Computed values

Zr3Fe5Co3Al [R3m] / r2SCAN / V/N 14.0 A^3/atom
AuAl [Pnma, #62] / r2SCAN / V/N 17.2 A^3/atom
Ho4IrAl [F-43m, #216] / r2SCAN / V/N 24.9 A^3/atom
SrB2O3F2 [P2_1/c, #14] / r2SCAN / V/N 9.9 A^3/atom
W5ReSi12 [Cmme, #67] / r2SCAN / V/N 13.3 A^3/atom
CsTi2Ru4As2 [I4/mmm, #139] / r2SCAN / V/N 20.6 A^3/atom
Ca2Fe2O5 [P-3m1, #164] / HSE06 / V/N 12.7 A^3/atom [expt.: Ca2Fe2O5 (Pnma): volume 12.46 Å³/atom (diffraction)]
Ti2Si [I4/mcm] / r2SCAN / V/N 15.4 A^3/atom
Y2MnOs3 [P6_3/mmc, #194] / r2SCAN / V/N 17.9 A^3/atom
Ba6CaNi2W3O18 [P-3m1] / r2SCAN / V/N 14.1 A^3/atom
Na7Pr16CuGeRu7O48 [P-1, #2] / HSE06 / V/N 12.9 A^3/atom
NaAlSnP2 [Pnma, #62] / r2SCAN+rVV10 / V/N 23.3 A^3/atom
MgTlAs [P4/nmm, #129] / r2SCAN / V/N 25.6 A^3/atom
MAX-phase Zr2GaC / r2SCAN / V/N 17.0 A^3/atom
Na3LaH2O2 [Pmma, #51] / r2SCAN / V/N 15.0 A^3/atom
Li6Cu4Be5Sn4SiS20 [I-4, #82] / r2SCANh / V/N 18.6 A^3/atom
RbHf2P3 [P-3m1, #164] / r2SCAN / V/N 22.7 A^3/atom
Cs20As4PoS15F8 [Cm, #8] / HSEsol / V/N 35.7 A^3/atom
ZrMoC2 [P6_3/mmc, #194] / r2SCAN / V/N 11.4 A^3/atom
YSc2O4 [Cmcm, #63] / r2SCAN / V/N 11.8 A^3/atom
CuAlSi2P4 [I-4] / r2SCAN / V/N 18.5 A^3/atom
Ba15PbCu8W8O48 [Pm, #6] / r2SCAN+U / V/N 13.5 A^3/atom
ZrPd3 [Pm-3m, #221] / PBEsol / V/N 15.6 A^3/atom [expt.: ZrPd3 (P63/mmc): volume 15.74 Å³/atom (diffraction)]
LiNi16IrO18 [P-31m, #162] / r2SCAN+U / V/N 9.2 A^3/atom